Computed values

crystal, space group, theory, volume [Å³ per atom], measured
U3Rh3Sb4, I-43d, DFT-PBE, 22.2, -
TiZn3Ga2, P4/mmm, DFT-r2SCAN, 14.7, -
CuGaSi2P4, I-42m, r2SCAN+rVV10, 18.2, -
Ta4W4NiSe, P4/nmm, r2SCAN+rVV10, 16.6, -
Lu2Tl, P63/mmc, DFT-r2SCAN, 26.0, -
BiNiReO6, Cc, r2SCAN+U, 15.1, -
NbO2I, Pnma, DFT-r2SCAN, 21.9, -
BaLuO2Cl, Cmcm, DFT-r2SCAN, 19.8, -
lead magnesium tungstate, Pnnm, DFT-r2SCAN, 12.7, Pb2MgWO6 (Pnma): volume = 12.88 Å³/atom (diffraction)
AsN3S20Cl4, Pm, r2SCAN+D4, 27.8, -
ScInTe2, R-3m, r2SCAN+rVV10, 30.1, -
Ba3CrO5, I4/mcm, DFT-r2SCAN, 17.3, -
MoFeCo4Ga2, R-3m, DFT-r2SCAN, 12.0, -
SrRh3Si2, P6/mmm, DFT-r2SCAN, 16.7, -
Mn2RhGeO6, R3, r2SCAN+U, 10.6, -
CsBa2GdSe4, Cmcm, r2SCAN+rVV10, 35.9, -